Crystal; Symmetry; Case; expt.; Theory; Result
Cu3PSe4; Pmn21; +3% uniaxial strain along [100]; unstrained Cu3PSe4 (Pmn21): volume = 20.39 Å³/atom (diffraction); SevenNet-l3i5 (machine-learned potential); volume 21.1 Å³/atom
rhombohedral Sr2PtAl intermetallic; R3m; -; -; DFT (PBEsol); "density of states within about 0.2 eV of the Fermi level 0.826 states/eV per atom; mean Fermi velocity 4.088 10⁵ m/s"
orthorhombic Hf2Ga3 intermetallic; Cmcm; -; -; r2SCAN meta-GGA; density of states within about 0.2 eV of the Fermi level 0.329 states/eV per atom
rhombohedral Ge12SiSn3; R3m; -; -; r2SCAN meta-GGA; "lattice constant a 4.135 Å; lattice constant c 80.77 Å; density 5.230 g/cm³; mean distance to the nearest neighbour 2.489 Å; shortest distance from Si to its first shell of neighbours 2.399 Å; longest distance from Si to its first shell of neighbours 2.559 Å"